First-principles data

CdIn2O4 (space group I41/amd), Y substituting for In, 1 in 8
functional: HSE06 hybrid DFT
theoretical largest spacing between adjacent energy levels near the Fermi level: 2.710 eV
theoretical gap between the highest occupied and lowest unoccupied levels: 2.710 eV

ScAgSe2 (space group R3m), neutral Sc-on-Ag antisite, 28-atom cell
functional: HSE06 hybrid DFT
theoretical largest spacing between adjacent energy levels near the Fermi level: 1.785 eV
theoretical gap between the highest occupied and lowest unoccupied levels: 0.031 eV

alpha-cristobalite-type BeF2
functional: HISS
theoretical largest spacing between adjacent energy levels near the Fermi level: 11.46 eV
theoretical gap between the highest occupied and lowest unoccupied levels: 11.46 eV

Pb2SSe (space group Cm), point defect V(Pb)⁰ (site 2 of 6), 36-atom simulation cell
functional: DFT (PBEsol)
theoretical largest spacing between adjacent energy levels near the Fermi level: 0.404 eV
theoretical gap between the highest occupied and lowest unoccupied levels: 0.000 eV
experiment: undoped PbS0.5Se0.5 (alloy, Fm-3m): band gap = 0.33 eV (300 K)

Al3In2N5 (space group C2)
functional: HSE06 hybrid DFT
theoretical largest spacing between adjacent energy levels near the Fermi level: 3.024 eV
theoretical gap between the highest occupied and lowest unoccupied levels: 3.024 eV

AlGa2AsSb2 (space group Pm)
functional: HSE06 hybrid DFT
theoretical largest spacing between adjacent energy levels near the Fermi level: 0.706 eV
theoretical gap between the highest occupied and lowest unoccupied levels: 0.706 eV

GaS (space group R-3m)
functional: B3LYP
theoretical largest spacing between adjacent energy levels near the Fermi level: 2.871 eV
theoretical gap between the highest occupied and lowest unoccupied levels: 2.871 eV
experiment: GaS (3-layer polytype, R-3m): band gap = 2.55 eV (film, room-temperature photoluminescence)

ZrMnCu2S4 (space group Fmm2), point defect Zn(Cu), site fraction 1/8
functional: r2SCAN meta-GGA
theoretical largest spacing between adjacent energy levels near the Fermi level: 1.318 eV
theoretical gap between the highest occupied and lowest unoccupied levels: 0.000 eV

alpha-Zn3P2
functional: vdW-DF-cx
theoretical largest spacing between adjacent energy levels near the Fermi level: 0.283 eV
theoretical gap between the highest occupied and lowest unoccupied levels: 0.283 eV
experiment: band gap = 1.5 eV (300 K, direct)

Cd5Mg3S6Se2 (space group Cm), point defect Mg(i)⁰, 32-atom simulation cell
functional: r2SCAN meta-GGA
theoretical largest spacing between adjacent energy levels near the Fermi level: 1.159 eV
theoretical gap between the highest occupied and lowest unoccupied levels: 1.159 eV

BeO (space group P42/mnm), point defect Pt(Be), site fraction 1/32
functional: HSE06 hybrid DFT
theoretical largest spacing between adjacent energy levels near the Fermi level: 2.567 eV
theoretical gap between the highest occupied and lowest unoccupied levels: 2.383 eV
net μ_spin per cell: 2 μB
experiment: undoped BeO (P63mc): band gap = 10.6 eV

Al3GaSc4N8 (space group Cm)
functional: mTASK
theoretical largest spacing between adjacent energy levels near the Fermi level: 3.780 eV
theoretical gap between the highest occupied and lowest unoccupied levels: 3.780 eV

PdCs2H2 (space group Pnnm), point defect Au(Pd), site fraction 1/6
functional: r²SCAN0
theoretical largest spacing between adjacent energy levels near the Fermi level: 2.139 eV
theoretical gap between the highest occupied and lowest unoccupied levels: 0.000 eV

FrK2F3 (space group P-3m1), Ba substituting for Fr, 1 in 9
functional: r²SCAN-L
theoretical largest spacing between adjacent energy levels near the Fermi level: 5.429 eV
theoretical gap between the highest occupied and lowest unoccupied levels: 0.000 eV

CuInTe2 (space group I-42d), Sb substituting for Cu, 1 in 8
functional: HSE06 hybrid DFT
theoretical largest spacing between adjacent energy levels near the Fermi level: 0.736 eV
max. atomic spin moment m_s: 0.000 μB
experiment: undoped CuInTe2 (chalcopyrite, I-42d): band gap = 0.98 eV

Al2In3Sc3N8 (space group C2), point defect Hf(Sc) (site 3 of 3), site fraction 1/6
functional: r²SCAN+D3(BJ)
theoretical largest spacing between adjacent energy levels near the Fermi level: 2.432 eV
theoretical gap between the highest occupied and lowest unoccupied levels: 0.000 eV

AgHg2GaTe4 (space group I-42m), P substituting for Te, 1 in 16
functional: HSE06 hybrid DFT
theoretical largest spacing between adjacent energy levels near the Fermi level: 0.581 eV
theoretical gap between the highest occupied and lowest unoccupied levels: 0.000 eV

TiMgSiO5 (space group P1), point defect Cu(Mg) (site 2 of 2), site fraction 1/4
functional: LC-ωPBE
remark: doubtful
theoretical largest spacing between adjacent energy levels near the Fermi level: 9.151 eV

MgCa2Se3 (space group Immm)
functional: evGW0@r²SCAN
theoretical largest spacing between adjacent energy levels near the Fermi level: 3.450 eV
theoretical gap between the highest occupied and lowest unoccupied levels: 3.450 eV

Al5As4Sb (space group Cm), point defect Te(As) (site 2 of 4), site fraction 1/20
functional: DFT-LDA
theoretical largest spacing between adjacent energy levels near the Fermi level: 1.162 eV
theoretical gap between the highest occupied and lowest unoccupied levels: 0.000 eV

palmierite-type Ba3Nb2O8 (space group R-3m), Sn substituting for Nb, 1 in 4
functional: HSE06 hybrid DFT
theoretical largest spacing between adjacent energy levels near the Fermi level: 4.449 eV
theoretical gap between the highest occupied and lowest unoccupied levels: 0.000 eV
net μ_spin per cell: 1 μB
max. atomic spin moment m_s: 0.301 μB

CdYbNa2Sb2 (space group Pmc21), point defect In(Cd), site fraction 1/4
functional: HSE06 hybrid DFT
theoretical largest spacing between adjacent energy levels near the Fermi level: 0.461 eV
theoretical gap between the highest occupied and lowest unoccupied levels: 0.000 eV

Sc2S3 (space group R-3)
functional: DSH
theoretical largest spacing between adjacent energy levels near the Fermi level: 2.879 eV
theoretical gap between the highest occupied and lowest unoccupied levels: 2.879 eV
experiment: Sc2S3 (Fddd): band gap = 2.53 eV (powder, diffuse reflection spectroscopy)

InGa2As3 (space group P-4m2), Al substituting for Ga (site 2 of 3), 1 in 8
functional: HSE06 hybrid DFT
theoretical largest spacing between adjacent energy levels near the Fermi level: 0.915 eV
theoretical gap between the highest occupied and lowest unoccupied levels: 0.915 eV